Compound  Symmetry  Case  observed  Theory  Remark  Result
ε-Ti2N  P42/mnm  -2% isotropic strain within the (110) plane  -  r²SCAN  -  lowest Γ-point phonon frequency excluding acoustic modes (imaginary reported as negative) 62.16 cm^-1
YAlN2  P2/m  -  -  GGA-PBEsol  -  average distance from the Y site to its 6 nearest neighbors 2.338 angstrom
Ag3Pt4Zn  I4/mmm  on the lattice of Mg3Pt4Zn  -  optPBE-vdW  -  DOS within ~0.2 eV of E_F 0.467 states/eV per atom
MgAg2SiTe4  I-42m  -3% biaxial strain in the (100) plane  -  B1WC  -  calculated direct band gap 1.354 eV
LiInTe2  P-3m1  +1.5% [11-20] uniaxial strain, lateral dimensions fixed  -  GGA-PBEsol  -  energy relative to the unstrained structure 1.221 meV/atom; uniaxial stress σ (positive in tension) 0.975 GPa
ZnPd2Cu  Fm-3m  -  -  AM05  -  DOS within ~0.2 eV of E_F 0.171 states/eV per atom; avg. Fermi velocity v_F 9.681 10⁵ m/s
LaCu3  R-3m  -  -  r²SCAN  -  ρ_ph(300 K) in the ab plane 24.80 μΩ-cm; phonon-limited resistivity along the c axis at 300 K 67.34 μΩ-cm; λ 0.559; mean free path of electrons at 300 K 4.181 nm
ordered Hg0.2Zn0.8Te  R3m  pressurized to 1.5 GPa  -  HSE06  -  change in cell volume -3.013 %
YPdAg4  F-43m  -  -  HSE06  -  lowest Γ-point phonon frequency excluding acoustic modes (imaginary reported as negative) 40.72 cm^-1
MoSi5C6  P3m1  -  -  GGA-PBEsol  -  incompressibility 224 GPa
TiIrCu  Cmcm  pressurized to 2.5 GPa  -  PET-OMAD-S (machine-learned potential)  without LO-TO splitting  highest-frequency Γ mode without LO–TO splitting 283 cm^-1
LaAu2Pb2  I4/mmm  -  -  MACE-MPA-0 (machine-learned potential)  doubtful: it relaxed to a cell whose proportions differ from the given one's by over 8%  mean atomic volume 27.0 A^3/atom
GaAuBi2  R3m  -  -  HSE06  -  DOS within ~0.2 eV of E_F 0.422 states/eV per atom; avg. Fermi velocity v_F 6.796 10⁵ m/s
Zr3Ti6CN2  C2/m  -  -  r²SCAN  -  lattice parameter along the a axis 7.710 angstrom; lattice constant b 8.572 angstrom; unit-cell edge length c 5.600 angstrom; D_calc 5.406 g/cm3; mean nearest-neighbor separation 2.127 angstrom; lattice angle β of the conventional cell 94.12 °
SnGeSi  C2/m  -1.6% isotropic strain within the (100) plane  -  r²SCAN  -  mean atomic volume 24.9 A^3/atom
In2GaNSb2  P3m1  -  -  HSEsol  -  calculated band gap 0.00 eV
AuPd  P-6m2  on the lattice of PtPd  -  HSE06  -  DOS within ~0.2 eV of E_F 0.339 states/eV per atom; avg. Fermi velocity v_F 10.07 10⁵ m/s
CsK4H5  C2/m  -0.5% biaxial strain in the (001) plane  -  r²SCAN  -  lowest Γ-point phonon frequency excluding acoustic modes (imaginary reported as negative) 45.47 cm^-1; one-third of the trace of the high-frequency dielectric tensor 2.675; long-wavelength refractive index n_∞ averaged over polarisation directions 1.635
YScAlN3  P3m1  uniaxial strain ε = +1% along [0001]  -  GGA-PBEsol  doubtful: the gap is so narrow that the bands may be inverted  effective mass of electrons 0.27 m₀
α-MgCl2  R-3m  shear strain of +1.8% between the [1-100] and [11-20] directions  -  r²SCAN+D3(BJ)  -  lowest Γ-point phonon frequency excluding acoustic modes (imaginary reported as negative) 160.1 cm^-1
AuSbSe2  R-3m  -  -  PET-OMAD-S (machine-learned potential)  -  mean atomic volume 30.2 A^3/atom
1T-MnSe2  P-3m1  -  MnSe2 (pyrite, Pa-3): ordered moment 5 μB (for Mn)  vdW-DF-cx  -  DOS within ~0.2 eV of E_F 0.508 states/eV per atom; avg. Fermi velocity v_F 3.097 10⁵ m/s; spin polarization ratio near the Fermi energy 3.55 %; highest spin magnetic moment among all atomic sites 3.171 Bohr magnetons
MnNiIrPt  Pmmm  -  -  r²SCAN  -  net magnetization 1.13 μ_B/atom
MgCdZn2Se4  P3m1  -  -  r²SCAN+D3(BJ)  -  effective mass of electrons 0.14 m₀
Cd4Zn2STe5  P3m1  -  -  AM05  -  heat of formation -0.38 eV per atom
ZrPtSe2Te2  P3m1  +1.5% [11-20] uniaxial strain, lateral dimensions fixed  -  r²SCAN+D3(BJ)  -  lowest Γ-point phonon frequency excluding acoustic modes (imaginary reported as negative) 25.68 cm^-1
Lu2Ti2O7  C2/m  uniaxial strain ε = -3% along [001]  -  HSE06  -  lowest Γ-point phonon frequency excluding acoustic modes (imaginary reported as negative) 103.3 cm^-1
C49 ZrSi2  -  pressurized to 12 GPa  -  PET-OMat-S (machine-learned potential)  -  lowest Γ-point phonon frequency excluding acoustic modes (imaginary reported as negative) 173.4 cm^-1
ordered GaP0.5As0.5  P3m1  +0.5% isotropic strain within the (0001) plane  -  r²SCAN  -  out-of-plane strain normal to (0001) -0.169 %
CuCrSe2  R3m  pressurized to 15 GPa  -  v2-sregTM  -  net magnetization 0.74 μ_B/atom
zinc-blende GaAs  F-43m  +1.5% uniaxial strain along [001]  unstrained GaAs (F-43m): volume 22.59 Å³/atom (diffraction)  WC  -  mean atomic volume 23.1 A^3/atom
Tl2Pb2S3  C2/m  -  -  HSE06  -  calculated direct band gap 1.322 eV